PET-MAD-S 1.6 (machine-learned potential) predicts that AuVSe2 (R-3m, No. 166) (at 15 gigapascals) has a volume of 17.0 Å³ per atom.
r2SCAN predicts that Mn2B (dimanganese boride) (Fddd, No. 70) (strained +1.2% in shear between [001] and [100]) has a mean distance to the nearest neighbour of 2.102 Å, a shortest distance from Mn to its first shell of neighbours of 2.123 Å and a longest distance from Mn to its first shell of neighbours of 2.677 Å.
HSE06 gives Cr3Zn3O8 (R-3m, No. 166) (uud spin arrangement) a calculated band gap of 0.00 eV.
rev-vdW-DF2 gives Zr3HfSe2Te6 (P2/m, No. 10) a volume of 28.8 Å³ per atom.
MACE-MPA-0 (machine-learned potential) gives Cu3TaS3Te (R3m, No. 160) a shear modulus (Hill average) of 22.09 GPa, a Young's modulus (Hill average) of 53.91 GPa, an elastic constant C11 of 61.64 GPa, an elastic constant C12 of 14.68 GPa, an elastic constant C13 of 20.99 GPa and an elastic constant C33 of 52.57 GPa.
WC gives CdHg2S2Se (R3m, No. 160) a formation energy of -0.38 eV per atom.
PBEsol gives Ba3GeAlSn2 (Imm2) (remark: without LO-TO splitting) a highest zone-center phonon of 323 cm⁻¹.
r2SCAN gives Os2Al3Ga (C2, No. 5) a hole mass (harmonic mean over directions) of 0.186 m_e, a shear modulus (Hill average) of 123.9 GPa, a Young's modulus (Hill average) of 310.2 GPa, a Poisson's ratio (Hill average) of 0.252 and a longitudinal speed of sound in a polycrystal of 5.939 km/s.
PBEsol predicts that InGa4N2As3 (R3m, No. 160) (uniaxially strained by -1.2% along [11-20]) has a calculated band gap of 0.00 eV.
PET-MAD-S 1.6 (machine-learned potential) gives SiGe4C3 (I-42m, No. 121) (+3% biaxial strain parallel to (100)) an energy relative to the unstrained cell of 18.94 meV/atom and a mean in-plane stress, positive in tension of 6.896 GPa.
RPA@PBEsol predicts that Co2Pb3 (P-3m1, No. 164) (remark: doubtful: it includes the strain energy of another functional's geometry) has a formation energy of 0.41 eV per atom.
r2SCAN predicts that C (I4/mmm) has a density of states within about 0.2 eV of the Fermi level of 0.374 states/eV per atom and a mean Fermi velocity of 8.553 10⁵ m/s.
HSE06 predicts that Mg2SbAs3 (Cmc2_1, No. 36) has a calculated band gap of 1.17 eV.
PBEsol predicts that Al6N3P2As (Pmm2, No. 25) has a density of states within about 0.4 eV of the Fermi level of 0.150 states/eV per atom.
vdW-DF2 predicts that TiCu3 (Fm-3m, No. 225) has a density of states within about 0.2 eV of the Fermi level of 0.836 states/eV per atom and a mean Fermi velocity of 3.130 10⁵ m/s.
rSCAN predicts that Ag6SbPS6 (R3, No. 146) has a hole mass (harmonic mean over directions) of 0.575 m_e.
RPA@r2SCAN predicts that Zr3O (P6_322, No. 182) has a formation energy of -1.48 eV per atom.
r2SCAN+D3(BJ) predicts that C7H5Br2NO2 (P-1) (at 1 GPa) has a lattice constant a of 4.149 Å, a lattice constant b of 8.573 Å, a lattice constant c of 11.46 Å, a density of 2.559 g/cm³, a mean distance to the nearest neighbour of 1.237 Å and a shortest distance from O to its first shell of neighbours of 0.978 Å. When C7H5Br2NO2 (P-1) is measured, a = 4.259, b = 8.674, c = 12.083 Å (single crystal, 293 K, single-crystal X-ray diffraction, on the paper's own axes).
r2SCAN gives Ag2ZnSiSTe3 (Cm) a volume of 27.3 Å³ per atom.
MACE-MPA-0 (machine-learned potential) predicts that Pd6In (R-3, No. 148) has a volume of 16.2 Å³ per atom.
PET-OMat-S (machine-learned potential) gives Mg3TeSe2 (Immm, No. 71) (-1% biaxial strain parallel to (010)) an energy relative to the unstrained cell of 1.828 meV/atom and a mean in-plane stress, positive in tension of -1.288 GPa.
PET-OMat-S (machine-learned potential) predicts that Mn3Ni2Cu (P3m1, No. 156) has a shear modulus (Hill average) of 87.21 GPa, a Young's modulus (Hill average) of 223.8 GPa, an elastic constant C11 of 305.3 GPa, an elastic constant C12 of 127.7 GPa, an elastic constant C13 of 86.77 GPa and an elastic constant C33 of 335.2 GPa.
PBEsol predicts that Ca2PtO4 (Cmmm, No. 65) (at 3 gigapascals) (remark: doubtful) has a hole mass (harmonic mean over directions) of 1.626 m_e.
LDA gives Y4NO3 (Pm-3m, No. 221) a volume of 13.3 Å³ per atom.
HSE06 gives HgZnSSe (P6_3mc, No. 186) a volume of 24.5 Å³ per atom.
PBEsol predicts that In2Ga5P7 (R3m, No. 160) (uniaxially strained by +3% along [0001]) has a hole mass (harmonic mean over directions) of 0.250 m_e, an energy relative to the unstrained cell of 8.434 meV/atom and a uniaxial stress, positive in tension of 4.241 GPa.
HSE06 predicts that MoWCoNi2Si4 (C2, No. 5) (at 12 gigapascals) has a calculated band gap of 0.00 eV.
r2SCAN gives Ag3PO4 (silver phosphate) (P-43m, No. 215) a formation energy of -1.23 eV per atom. Experimentally, Ag3PO4 (P-43n) has a formation enthalpy of -1005 kJ/mol (298 K).
r2SCAN predicts that AgAlGeO4 (I-4, No. 82) (+1.2% biaxial strain parallel to (001)) has a strain normal to the (001) plane of -1.673 %.
LDA gives Na2LiCa6N3Se3 (C2/m, No. 12) (remark: doubtful: it includes the strain energy of another functional's geometry) a formation energy of -1.27 eV per atom.
PBEsol predicts that Cu2GeS3 (copper germanium sulfide) (Cm, No. 8) has a lattice constant a of 6.509 Å, a lattice constant b of 11.13 Å, a lattice constant c of 6.392 Å, a density of 4.510 g/cm³, a mean distance to the nearest neighbour of 2.238 Å and a β of the conventional cell of 109.8 °. In experiments on Cu2GeS3 (tetragonal ZnS-type), the density is 4.43 g/cm³ (X-ray).
PBEsol predicts that CrGa2Bi2 (Ibam, No. 72) has a volume of 22.1 Å³ per atom.